Calculated properties

## PbZnTe2 (R3m), (0001) biaxial strain, ε = +2%
LDA results
remark: without LO-TO splitting
top optical phonon: 208 cm-1

## Ba2TiGeO6 (P4/mmm)
rigid-ion Morse (force field) results
remark: without LO-TO splitting
top optical phonon: 683 cm-1

## Mn2In3 (P4/m)
MACE-MPA-0 (machine-learned potential) results
remark: not the ground state; without LO-TO splitting
top optical phonon: 156 cm-1

## SnNi3S4 (P-43m)
PET-OMat-S (machine-learned potential) results
remark: without LO-TO splitting
top optical phonon: 327 cm-1

## AuInSn (C2/m)
PET-OMat-S (machine-learned potential) results
remark: without LO-TO splitting
top optical phonon: 132 cm-1

## wurtzite ZnTe
Stillinger-Weber (force field) results
remark: without LO-TO splitting
top optical phonon: 280 cm-1
lab value: ZnTe (zinc blende, F-43m): highest zone-centre phonon = 177 cm⁻¹ (single crystal, 300 K, off-resonance Raman)

## Hf5Ru3 (P4/mmm)
PET-OMAD-S (machine-learned potential) results
remark: without LO-TO splitting
top optical phonon: 196 cm-1

## Ac2NOCl (P3m1)
r²SCAN results
remark: without LO-TO splitting
top optical phonon: 490 cm-1

## Au4Ga3P3 (P3m1)
PBEsol results
remark: without LO-TO splitting
top optical phonon: 217 cm-1

## HfW2Se8 (P-3m1)
r²SCAN+D3(BJ) results
remark: without LO-TO splitting
top optical phonon: 347 cm-1

## Mg4ZrNbFe2Rh8 (I4/mmm)
PET-OMat-S (machine-learned potential) results
remark: without LO-TO splitting
top optical phonon: 346 cm-1

## C7H6N4S (P-1), at a pressure of 1 GPa
rVV10 results
remark: without LO-TO splitting
top optical phonon: 3062 cm-1